When Tl2Sn2S3 (C2/c, No. 15) is calculated with r2SCAN+rVV10, the E_f is -0.5 eV per atom.

We ran r2SCAN+rVV10 on Pb2Hg3CrO8 (P2_1/c, No. 14) and found that its shear elastic modulus is 19 GPa and its Young's modulus is 51 GPa.

We ran AFQMC on the volume (with the RPA's size correction and r2SCAN's curve) on magnesium germanium phosphide (I-42d, No. 122) and found that its volume from auxiliary-field quantum Monte Carlo is 21.84 Å³/atom and its B_AFQMC is 74 GPa.

We ran r2SCAN on LaPd2As2 (P4/nmm) and found that its crystallographic density D_x is 8.45 g/cm3, its energy above the convex hull of competing phases is -11 meV/atom, its crystal binding energy relative to isolated atoms is 4.59 eV per atom and its total density of states (TDOS) at E_F is 0.32 per eV per atom.

We ran PBE on Sr3EuS4 (Pm-3m, No. 221) and found that its crystallographic density D_x is 4.14 g/cm3, its energy above the convex hull of competing phases is 15 meV/atom, its crystal binding energy relative to isolated atoms is 4.53 eV per atom and its total density of states (TDOS) at E_F is 0.16 per eV per atom.

When Mn3Re2O12 (R-3, No. 148) is calculated with r2SCAN, the total magnetic moment per atom is 0.0 μ_B/atom.

When K4BeP2 (R-3m, No. 166) is calculated with r2SCAN+rVV10, the volume is 32 Å³/atom. As measured, K4BeP2 (R-3m) has a volume of 32.36 Å³/atom (diffraction).

We ran r2SCAN on Ca3LaN3 (Pm-3m, No. 221) and found that its crystallographic density D_x is 3.85 g/cm3, its energy above the convex hull of competing phases is 154 meV/atom, its crystal binding energy relative to isolated atoms is 4.47 eV per atom and its total density of states (TDOS) at E_F is 0.28 per eV per atom.

When bismuth triiodide (Pnma, No. 62) is calculated with r2SCAN+D4, the crystallographic density D_x is 5.81 g/cm3 and the energy above the convex hull of competing phases is 89 meV/atom. As measured, BiI3 (hexagonal, R-3) has a density of 5.8 g/cm³ (298 K).

We ran r2SCAN+U on FeScO3 (P63/mmc) and found that its site magnetic moment (max.) is 3.81 μB, its saturation magnetisation μ_0M_s is 0.00 T and its min(E_non-FM) − E_FM is -216 meV per magnetic atom. In experiments on FeScO3 (R3c), the ordered moment is 3.71 μB (for Fe, roughly, at 5 K).

When K2BiNbO6 (Amm2, No. 38) is calculated with r2SCAN, the total magnetic moment per atom is 0.0 μ_B/atom.

When Ba2Mn3Sb2Te2 (P-4m2, No. 115) is calculated with r2SCAN, the volume is 31 Å³/atom.

When sodium tetrahydroxyborate (P2_1, No. 4) is calculated with r2SCAN+rVV10, the total magnetic moment per atom is 0.0 μ_B/atom.

We ran r2SCAN+U+rVV10 on sodium manganese dioxide (Cmcm, No. 63) and found that its crystallographic density D_x is 4.26 g/cm3 and its energy above the convex hull of competing phases is 20 meV/atom. Experimentally, NaMnO2 (β, Pmmn) has a density of 4.2 g/cm³.

We ran r2SCAN on CrMn3P4 (Pm) and found that its E_f is -0.5 eV per atom.

When NaLiTe (F-43m, No. 216) is calculated with HSE06, the computed E_g^dir is 3.33 eV.